First-principles data

## Ca3Nb2O8 [I41/a], start: r²SCAN
GW (G0W0 from r2SCAN) results
computed band gap: 5.88 eV

## AgCd3GaS5 [P1]
HSE06 results
computed band gap: 2.12 eV

## tetragonal Ag2InGaS4 [I-4]
DD-r2SCANH with spin-orbit coupling results
computed band gap: 2.15 eV

## Pb2Mg(BO3)2 [C2/c]
G0W0 with spin-orbit coupling results
computed band gap: 4.37 eV

## monoclinic BeAl2SiN4 [Pc]
r2SCAN results
computed band gap: 5.75 eV

## tetragonal CdBeGe2N4 [I-4]
r2SCAN results
computed band gap: 2.16 eV

## monoclinic InSbSe [C2/m]
HSE06 results
computed band gap: 0.00 eV

## orthorhombic Sr2PbO4 [Pbam]
DD-r2SCANH with spin-orbit coupling results
computed band gap: 3.49 eV
measured: band gap = 1.75 eV (orthorhombic Pbam, powder, 300 K, UV-Vis diffuse reflectance)

## rhombohedral K2Sn2O3
HSE06 results
computed band gap: 1.64 eV

## monoclinic Sc2GeTe4 [C2/m]
HSE06 results
computed band gap: 1.46 eV

## tetragonal Al2TeSe2 [I41md]
HSE06 results
computed band gap: 3.29 eV

## hexagonal Sc3Ni2In4H [P-6]
r2SCAN results
computed band gap: 0.00 eV

## wurtzite-stannite Cu2CdGeS4
an optimally tuned hybrid with spin-orbit coupling results
computed band gap: 1.90 eV
measured: band gap = 2.05 eV (orthorhombic wurtzite-like, quoted from earlier experiment)

## Sr7CoMn4Sb4O24 [P1]
HSE06 results
computed band gap: 2.36 eV

## rhombohedral Y6MoO12 [R-3]
HSE06 results
computed band gap: 3.62 eV

## Cs3Mg2Cl7 [I4/mmm]
HSE06 results
computed band gap: 6.07 eV